When GaCoLa (No. 62) is calculated with r2SCAN meta-GGA, the formation energy is -0.37 eV/atom.
We ran r2SCAN meta-GGA on Ta4CuB (P4/mcc) and found that its formation energy is -0.30 eV/atom.
When La2RuIr3Ga4 (P-4m2) is calculated with r2SCAN meta-GGA, the formation energy is -0.74 eV/atom.
We ran r2SCAN meta-GGA on LiNa2RbF4 (No. 63) and found that its formation energy is -2.96 eV/atom.
We ran r²SCAN+rVV10 on zinc pertechnetate (No. 164) and found that its formation energy is -1.52 eV/atom.
We ran r²SCAN+rVV10 on C17H15BF2N2O2 (No. 2) and found that its formation energy is -0.32 eV/atom.
When ZrSc2O (No. 65) is calculated with r2SCAN meta-GGA, the formation energy is -1.57 eV/atom.
We ran r2SCAN meta-GGA on NiB (Pnma) and found that its formation energy is -0.24 eV/atom. In experiments on NiB (Cmcm), the formation enthalpy is -46 kJ/mol (quoted from thermochemical reference data).
We ran r²SCAN+rVV10 on BeTlKCl4 (No. 11) and found that its formation energy is -1.79 eV/atom.
When SbSeCl9 (No. 11) is calculated with r²SCAN+rVV10, the formation energy is -0.75 eV/atom.
We ran r2SCAN meta-GGA on Ca4YbO10B3 (No. 8) and found that its formation energy is -3.17 eV/atom.
We ran r2SCAN meta-GGA on Sn3Nb2Sc4N3 (No. 15) and found that its formation energy is -1.19 eV/atom.